{"formula": "Nb₃CS₂", "sg": "P-3m1, trigonal", "case": "at 6 GPa", "xc": "DFT (PBEsol)", "change in volume [%]": -2.878}
{"formula": "chalcopyrite ZnGeP₂", "sg": "I-42d, tetragonal", "xc": "optB88-vdW", "hole mass (harmonic mean over directions) [m_e]": 0.171, "experiment": "hole mass = 0.5 m_e (chalcopyrite)"}
{"formula": "A15 GaMo₃", "xc": "DFT (PBE)", "volume [Å³ per atom]": 15.3, "experiment": "volume = 15.05 Å³/atom (2 K, diffraction)"}
{"formula": "MgGeN₂", "sg": "P2₁/c, monoclinic", "case": "+2% biaxial strain in the (010) plane, other dimensions held", "xc": "DFT (PBEsol)", "energy relative to the unstrained cell [meV/atom]": 8.499, "mean in-plane stress, positive in tension [GPa]": 5.803}
{"formula": "AlCu₂Pt₂", "sg": "I4/mmm, tetragonal", "case": "on the lattice of Co2Cu2Al", "xc": "DFT (PBE)", "mean distance to the nearest neighbour [Å]": 2.417, "mean distance from the Pt site to its 8 nearest neighbours [Å]": 2.517}
{"formula": "γ-MoC", "xc": "PET-OMat-S (machine-learned potential)", "lowest optical phonon at the zone centre (negative if imaginary) [cm⁻¹]": 545.4}
{"formula": "ordered In₀.₅Ga₀.₅Se₀.₅Te₀.₅", "sg": "P-6m2, hexagonal", "case": "-0.5% biaxial strain in the (0001) plane", "xc": "PBE+D3(BJ)", "volume [Å³ per atom]": 29.4}
{"formula": "B20 CoSi", "case": "+1% biaxial strain in the (001) plane", "xc": "DFT (LDA)", "energy relative to the unstrained cell [meV/atom]": 2.761, "mean in-plane stress, positive in tension [GPa]": 4.285}
{"formula": "ordered Cd₀.₅Hg₀.₅Se", "sg": "P-4m2, tetragonal", "xc": "DFT (r2SCAN)", "elastic constant C44 [GPa]": 21.33, "Poisson's ratio (Hill average)": 0.371, "longitudinal speed of sound in a polycrystal [km/s]": 3.240, "transverse speed of sound in a polycrystal [km/s]": 1.465, "elastic Debye temperature [K]": 159.5}
{"formula": "Ni₇CoSi₄", "sg": "P-3m1, trigonal", "case": "at 15 GPa", "xc": "DFT (PBE)", "volume [Å³ per atom]": 10.3}
{"formula": "SnPdAg", "sg": "I4/mmm, tetragonal", "xc": "PET-OMat-S (machine-learned potential)", "elastic constant C44 [GPa]": 27.22, "Poisson's ratio (Hill average)": 0.362, "longitudinal speed of sound in a polycrystal [km/s]": 3.666, "transverse speed of sound in a polycrystal [km/s]": 1.706, "elastic Debye temperature [K]": 213.4}
{"formula": "Hg4ZnSe5", "sg": "R3m", "case": "-0.5% biaxial strain in the (0001) plane", "xc": "BLYP", "computed band gap [eV]": 0.00}
{"formula": "ordered IrGe₀.₂₅Si₀.₇₅", "sg": "R3, rhombohedral", "xc": "MACE-MPA-0 (machine-learned potential)", "formation energy [eV per atom]": -0.48}
{"formula": "MnCoSr₂O₅", "sg": "P4/mmm, tetragonal", "case": "-1.2% uniaxial strain along [001]", "xc": "MACE-MPA-0 (machine-learned potential)", "energy relative to the unstrained cell [meV/atom]": 1.078, "uniaxial stress, positive in tension [GPa]": -2.251}
{"formula": "TlCr₃Te₃", "sg": "P6₃/m, hexagonal", "xc": "DFT (PBEsol)", "formation energy [eV per atom]": -0.19}
{"formula": "Al₃PAsSb", "sg": "Cm, monoclinic", "xc": "PBE0", "computed band gap [eV]": 2.14}
{"formula": "InSbSeTe₂", "case": "two-dimensional structure", "xc": "DFT (PBE)", "mean distance to the nearest neighbour [Å]": 2.885, "height between the outermost atoms [Å]": 6.936, "lattice constant a [Å]": 4.195, "lattice constant b [Å]": 7.352, "mean distance from the In site to its 6 nearest neighbours [Å]": 2.929}
{"formula": "ZrS2", "sg": "Pca21", "case": "-0.75% uniaxial strain along [100]", "xc": "DFT (PBEsol)", "mean electron effective mass [electron masses]": 0.86}
{"formula": "ZrNbO4", "sg": "Pmmn", "xc": "DFT (r2SCAN)", "density [g/cm³]": 6.279, "mean distance to the nearest neighbour [Å]": 2.051, "lattice constant a [Å]": 3.569, "lattice constant b [Å]": 3.575, "lattice constant c [Å]": 10.28, "mean distance from the Nb site to its 4 nearest neighbours [Å]": 2.037}
{"formula": "BaSb₂", "sg": "P2₁/m, monoclinic", "xc": "DFT (PBE)", "shortest distance from Ba to another atom [Å]": 3.555}
{"formula": "PbCl₂", "sg": "Fm-3m, cubic", "xc": "DFT (r2SCAN)", "computed smallest direct gap [eV]": 4.452, "experiment": "PbCl2 (orthorhombic, Pnma): band gap = 4.86 eV (5 K, from n=1 and n=2 excitons, assumed hydrogenic, exciton series)"}
{"formula": "SnPbO₂S", "sg": "P4/mmm, tetragonal", "case": "on the lattice of BaSnO2S", "xc": "DFT (r2SCAN)", "computed band gap [eV]": 0.00}
{"formula": "AlInO₃", "sg": "R3c, rhombohedral", "xc": "DFT (PBE)", "volume [Å³ per atom]": 10.5}
{"formula": "half-Heusler NiHfSi", "xc": "PET-OMat-S (machine-learned potential)", "shear modulus (Hill average) [GPa]": 94.28, "Young's modulus (Hill average) [GPa]": 236.3, "elastic constant C11 [GPa]": 293.8, "elastic constant C12 [GPa]": 92.59, "elastic constant C44 [GPa]": 90.29, "Poisson's ratio (Hill average)": 0.253}